Calculated properties

hexagonal MnCoGe, Fe<sub>Mn</sub> defect, 25% Fe-doped by HSE06 (remark: doubtful: the cells may differ in a second way, such as a distortion that only some of them made, so their differences needn't come from the stated change) => electronic density of states near the Fermi level (within about 0.4 eV) 0.279 states/eV per atom, spin polarization near E<sub>F</sub> -11.40 %
SrAg<sub>2</sub>GeS<sub>4</sub>(001) surface (I222), t<sub>film</sub> = 7.6 Å by HSE06 => electron affinity χ 3.41 eV
KNaCuS2 (Cmc21) by HISS => calculated band gap 0.00 eV
Rb<sub>2</sub>PdF<sub>6</sub> (Fm-3m) by PET-MAD-S 1.6 (machine-learned potential) => average volume per atom 17.2 A^3/atom [experimental value: volume 17.48 Å³/atom (diffraction)]